When hexagonal pentamolybdenum trisilicide (-3% axial strain in the [0001] direction) is calculated with DFT (PBE), the volume per atom is 14 Å³ per atom. In experiments on unstrained Mo5Si3 (I4/mcm), the volume is 14.17 Å³/atom (diffraction).